* MoW3S6Se2 (space group Imm2), -1% biaxial strain in the (010) plane: GFN1-xTB (tight binding) volume 17.3 Å³ per atom
* Zn2MgS2Se (space group P3m1), +1.5% biaxial strain in the (0001) plane: vdW-DF-C09 volume 22.4 Å³ per atom
* NbWCN (space group P4/mmm): DFT (LDA) volume 10.3 Å³ per atom
* CdMgTe2 (space group P3m1), +1.5% biaxial strain in the (0001) plane: DFT-PBEsol volume 34.4 Å³ per atom
* β-SiC, at 10 GPa: WC volume 10.1 Å³ per atom [experiment: SiC (F-43m) at ambient pressure: volume 10.35 Å³/atom (diffraction)]
* Ga5NP2As2 (space group R3m): DFT (r2SCAN) volume 19.4 Å³ per atom
* niccolite (NiAs), -2% biaxial strain in the (0001) plane: DFT-PBEsol volume 13.6 Å³ per atom [experiment: unstrained NiAs (P63/mmc): volume 14.07 Å³/atom (diffraction)]
* SnInAg5Sb (space group Pmm2), -3% biaxial strain in the (001) plane: DFT-PBEsol volume 19.4 Å³ per atom